Calculated properties

* ScPd (Pm-3m): revTPSS cell parameter a 3.278 Å; vs experiment: a = 3.283 Å (diffraction)
* AuCu3-type YbIn3: r²SCAN+D3 cell parameter a 4.569 Å; vs experiment: a = 4.616 Å (ordered Cu3Au type)
* hexagonal Laves phase CaMg2: OFR2 cell parameter a 6.183 Å, c lattice constant 9.941 Å; vs experiment: a = 6.22, c = 10.1 Å (MgZn2 type (C14))
* PrPt2 (Fd-3m): DFT-PBEsol cell parameter a 7.728 Å; vs experiment: a = 7.709 Å
* Cs2ZnGe3Te8 (P212121): r²SCAN+rVV10 cell parameter a 8.167 Å, b-axis length 13.139 Å, c lattice constant 18.851 Å; vs experiment: a = 8.134, b = 13.114, c = 18.826 Å (293 K, diffraction, on the paper's own axes)
* alpha-strontium metatantalate: DFT-r2SCAN cell parameter a 11.044 Å, b-axis length 7.638 Å, c lattice constant 5.625 Å; vs experiment: a = 11.013, b = 7.632, c = 5.621 Å (diffraction, on the paper's own axes)
* D03 triiron aluminide: BLYP cell parameter a 5.807 Å; vs experiment: a = 5.792 Å (BiF3 type (D03))
* MnGeAs2 (I-42d): DFT-r2SCAN cell parameter a 5.827 Å, c lattice constant 11.072 Å
* dimagnesium plumbide (Fm-3m): DFT-r2SCAN cell parameter a 6.833 Å; vs experiment: a = 6.84 Å (fluorite type)
* B2 HfRu: DFT-PBE cell parameter a 3.245 Å; vs experiment: a = 3.225 Å (diffraction)
* Ba3P3O10Cl (Pca2_1): SCAN cell parameter a 14.240 Å, b-axis length 5.590 Å, c lattice constant 14.171 Å; vs experiment: a = 14.277, b = 5.597, c = 14.159 Å (293 K, diffraction, on the paper's own axes)
* sodium trifluoromanganate (Pnma): r²SCAN+D4 cell parameter a 5.737 Å, b-axis length 7.936 Å, c lattice constant 5.482 Å; vs experiment: a = 5.747, b = 8.004, c = 5.548 Å (diffraction, on the paper's own axes)
* Fe4O5 (Cmcm): optB86b-vdW cell parameter a 2.804 Å, b-axis length 9.879 Å, c lattice constant 12.582 Å; vs experiment: a = 2.896, b = 9.822, c = 12.581 Å (diffraction, on the paper's own axes)
* L21 Ru2TiGe: DFT-PBEsol cell parameter a 6.012 Å; vs experiment: a = 6.034 Å (polycrystal, 300 K, powder X-ray diffraction)
* Fe2Ge3 (P-4c2): optB88-vdW cell parameter a 5.536 Å, c lattice constant 9.023 Å; vs experiment: a = 5.585, c = 8.94 Å
* face-centered cubic gold: HSEsol cell parameter a 4.079 Å; vs experiment: a = 4.075 Å (photographic X-ray diffraction)
* orthorhombic europic fluoride: rev-vdW-DF2 cell parameter a 6.653 Å, b-axis length 7.048 Å, c lattice constant 4.388 Å; vs experiment: a = 6.616, b = 7.013, c = 4.392 Å (diffraction, on the paper's own axes)
* dolomite (calcium magnesium dicarbonate): RPBE cell parameter a 4.907 Å, c lattice constant 16.614 Å; vs experiment: a = 4.81, c = 16.01 Å (dolomite)
* rutile-type manganous fluoride: revTPSS cell parameter a 4.899 Å, c lattice constant 3.306 Å; vs experiment: a = 4.87, c = 3.28 Å (rutile)
* β-NaFeO2-type lithium gallium diselenide: DFT-HSE06 cell parameter a 6.898 Å, b-axis length 8.269 Å, c lattice constant 6.597 Å; vs experiment: a = 6.832, b = 8.237, c = 6.535 Å (diffraction, on the paper's own axes)
* Heusler Ni2HfAl: MS2 cell parameter a 6.016 Å; vs experiment: a = 6.081 Å (Cu2MnAl type)
* B2 ScIr: DFT-HSE06 cell parameter a 3.205 Å; vs experiment: a = 3.206 Å
* hexagonal Mn3Ge: HSE06+D3 cell parameter a 5.642 Å, c lattice constant 4.465 Å; vs experiment: a = 5.36, c = 4.32 Å (hexagonal DO19)
* PbVO3Cl (Pnma): optB88-vdW cell parameter a 10.133 Å, b-axis length 5.296 Å, c lattice constant 7.185 Å; vs experiment: a = 10.03, b = 5.273, c = 7.173 Å (295 K, powder X-ray diffraction, on the paper's own axes)
* RbTbSe2 (R-3m): PBE+D3 cell parameter a 4.195 Å, c lattice constant 23.687 Å; vs experiment: a = 4.22, c = 23.631 Å (153 K, X-ray diffraction)
* hausmannite (manganomanganic oxide): PBE+U cell parameter a 5.850 Å, c lattice constant 9.697 Å; vs experiment: a = 8.14 Å (α, hausmannite, tetragonal, large F-centred cell, approximate, X-ray diffraction)
* ilmenite-type cobalt titanium trioxide: r²SCAN+D4 cell parameter a 5.043 Å, c lattice constant 13.792 Å; vs experiment: a = 5.066, c = 13.918 Å (ilmenite type, 298 K, X-ray diffraction)
* Ba4Ru3O10 (Cmce): r²SCAN0 cell parameter a 5.782 Å, b-axis length 13.178 Å, c lattice constant 13.161 Å; vs experiment: a = 5.774 Å (single crystal, 300 K, single-crystal X-ray diffraction, on the paper's own axes)
* 1T-titanium disulphide: DFT-PBE cell parameter a 3.417 Å, c lattice constant 6.589 Å; vs experiment: a = 3.407, c = 5.695 Å (CdI2 type, single crystal, X-ray diffraction)
* monoclinic lanthanum dititanate: BEEF-vdW cell parameter a 7.806 Å, b-axis length 5.660 Å, c lattice constant 13.278 Å, unit-cell angle β 98.50 °; vs experiment: a = 7.809, b = 5.546, c = 13.014 Å (powder diffraction, on the paper's own axes)
* L12 Zr3Al: rev-vdW-DF2 cell parameter a 4.355 Å; vs experiment: a = 4.37 Å (L1_2)
* dithallium oxide (R-3m): r²SCAN+D3 cell parameter a 3.517 Å, c lattice constant 38.538 Å; vs experiment: a = 3.516, c = 37.67 Å (trigonal)